LuAuO2 (space group R-3m); GGA-PBEsol; electron effective mass: 0.60 m_e
Bi3 In6 Se1 Te2 (space group C2/m, #12); GAM; electronic DOS in a window of about ±0.4 eV centered on the Fermi energy: 0.532 states/eV per atom
Dy1 P2 Ru2 (space group I4/mmm, #139); HSE; volume per atom: 15 Å3/atom
barium bismuth oxyborate (BaBiBO4) (space group C2/m, #12); GGA-PBEsol; shear modulus (VRH average): 26.72 GPa; Hill-averaged Young's modulus: 68.51 GPa; Voigt-Reuss-Hill Poisson ratio ν_VRH: 0.282; polycrystalline longitudinal sound velocity: 3.649 km s⁻¹; shear sound speed (polycrystalline): 2.011 km s⁻¹
antiperovskite Ca3SnO, +1.5% biaxial strain parallel to (111); B1WC; volume per atom: 22 Å3/atom [observed: unstrained Ca3SnO (Pm-3m): volume = 22.59 Å³/atom (diffraction)]
BaSr5O2S4 (space group Cm); LDA (remark: doubtful: it includes the strain energy of another functional's geometry); ΔE_mix vs. P-3m1 Ba3OS2 and P-3m1 Sr3OS2: 2.423 meV per atom
Fe2 La1 Si1 (space group R-3m, #166); GGA-PBEsol; net magnetization: 0.6 μ_B/atom
double perovskite strontium aluminum niobate, +0.8% uniaxial strain parallel to [110]; r2SCAN+D3(BJ)-ATM; static dielectric constant κ: 25 [observed: unstrained Sr2AlNbO6 (Fm-3m): static permittivity = 25 (ceramic, microwave frequency)]
γ-InSe (space group R3m), at 4 GPa; r2SCAN+D3(BJ); lowest zone-center optical phonon frequency (negative if imaginary): 43.23 cm⁻¹; mean phonon thermal conductivity κ_ph at a temperature of 300 K: 7.707 W/m-K; basal-plane (⊥ c) lattice thermal conductivity at T = 300 K: 9.185 W/m-K; κ_L,c(300 K): 4.752 W/m-K; κ_l,avg (300 K, no isotope scattering): 7.850 W/m-K [observed: InSe (γ, R3m) at ambient pressure: thermal conductivity = 0.76 W/(m K) (along c), thermal conductivity = 10.42 W/(m K) (in the basal plane), thermal conductivity = 1.74 W/(m K) (along c)]
Cd1 F6 Li1 Rb1 (space group P312, #149); LDA (remark: doubtful: it includes the strain energy of another functional's geometry); E_form: -2.0 eV per atom
B1 Ga2 N1 P2 (space group Cm, #8); HSE; calculated minimum direct band gap: 1.391 eV; harmonic average of the effective mass of holes over crystal directions: 0.292 m_e
Cu1 Ni2 Ta1 (space group Pmmm, #47), keeping the TaPt2Cu lattice; SCAN; electronic DOS in a window of about ±0.2 eV centered on the Fermi energy: 0.796 states/eV per atom; mean Fermi speed: 3.472 10⁵ m/s
Bi1 Ge2 Sr1 (space group P4/mmm, #123); PET-MAD-S 1.6 (machine-learned potential); elastic stiffness coefficient c44: 30.85 GPa; Voigt-Reuss-Hill Poisson ratio ν_VRH: 0.314; polycrystalline longitudinal sound velocity: 3.254 km s⁻¹; shear sound speed (polycrystalline): 1.693 km s⁻¹; θ_D from elastic constants: 191.6 K
GaAl2PAs2 (space group I-4m2); GGA-PBEsol (remark: doubtful); electron effective mass: 0.34 m_e
O4 Ta1 V1 (space group F222, #22); HISS (remark: not the ground state; doubtful); calculated bandgap energy: 2.8 eV
Cu1 N1 Sr2 Zn1 (space group P4/mmm, #123); HSE; lowest zone-center optical phonon frequency (negative if imaginary): 65.69 cm⁻¹
Ca1 F6 He2 Zr1 (space group Fm-3m, #225); PET-MAD-S 1.6 (machine-learned potential) (remark: without LO-TO splitting); highest phonon wavenumber at q = 0 (without LO–TO splitting): 575 cm⁻¹
Mo1 Nb1 Ta1 W1 (space group P4mm, #99); r²SCAN; phonon-induced electrical resistivity parallel to the basal plane at 300 K: 4.945 μΩ·cm; c-axis electron-phonon resistivity at 300 K: 5.251 μΩ·cm; electron-phonon mass enhancement parameter λ: 0.273; electronic mean free path ℓ at 300 K: 15.26 nm
Cd2 Mg1 Se3 (space group P-3m1, #164); LDA; volume per atom: 21 Å3/atom
InAl5AsSb5 (space group P3m1), at 6 GPa; HSE; lattice parameter a: 4.231 Å; c-axis length: 20.68 Å; ρ: 4.835 g/cm³; ⟨d_NN⟩: 2.558 Å; minimum first-shell distance around Al: 2.394 Å; longest center-to-vertex distance in the Al coordination polyhedron: 2.594 Å
Ni4 Rh1 Ta1 (space group F-43m, #216); GGA-PBEsol; Voigt-Reuss-Hill Poisson ratio ν_VRH: 0.295; polycrystalline longitudinal sound velocity: 5.941 km s⁻¹; shear sound speed (polycrystalline): 3.202 km s⁻¹; θ_D from elastic constants: 467.4 K
Ba3 Ge1 O5 (space group P-43m, #215); GGA-PBEsol (remark: doubtful); harmonic average of the effective mass of holes over crystal directions: 0.999 m_e
S1 Se1 Sn1 (space group I212121, #24); r²SCAN; volume per atom: 31 Å3/atom
Be1 Ge2 Mg1 P4 (space group I-4, #82); r²SCAN; lowest zone-center optical phonon frequency (negative if imaginary): 124.3 cm⁻¹; average ε_∞: 9.218; mean long-wavelength refractive index: 3.036
copper(I) tetracyanoborate (CuBC4N4) (space group P-43m, #215), +1.2% biaxial strain parallel to (111); HSE; calculated minimum direct band gap: 4.967 eV
Ca4AsSe2Cl (space group I4/mmm); r2SCAN+D3(BJ); E_form: -2.2 eV per atom
silver monoxide (AgO) (space group P42/mmc, #131); MACE-MPA-0 (machine-learned potential); E_form: -0.2 eV per atom [observed: AgO (P21/c): formation enthalpy = -3 kcal/mol, or -0.065 eV/atom (298 K)]
Ga1 Ru3 Ti2 (space group P4/mmm, #123); rVV10 (remark: doubtful); electronic DOS in a window of about ±0.2 eV centered on the Fermi energy: 0.484 states/eV per atom
Ge1 O8 Sn1 Zn4 (space group C2/m, #12); r2SCAN+D3(BJ); ΔE_mix vs. Imma Zn2GeO4 and Imma Zn2SnO4: -2.363 meV per atom
Cu1 Ga1 Hg2 Se4 (space group I-4, #82); SevenNet-0 (machine-learned potential); elastic stiffness coefficient c44: 18.97 GPa; Voigt-Reuss-Hill Poisson ratio ν_VRH: 0.372; polycrystalline longitudinal sound velocity: 3.187 km s⁻¹; shear sound speed (polycrystalline): 1.440 km s⁻¹; θ_D from elastic constants: 162.3 K
In1 N1 Y3 (space group Pm-3m, #221), +2.25% biaxial strain parallel to (001), zero out-of-plane strain; HSE; calculated bandgap energy: 0.0 eV
Al1 Co2 Ni1 (space group P4/mmm, #123); GGA-PBEsol; net magnetization: 0.7 μ_B/atom